DFT results

Formula & Symmetry & System & Theory & Volume [Å³ per atom] & measured \\
\hline
Al3Cu & R-3m & +1% isotropic strain within the (11-20) plane & EAM (force field) & 14.5 & - \\
fcc platinum & - & - & rSCAN & 15.4 & volume = 15.09 Å³/atom (diffraction) \\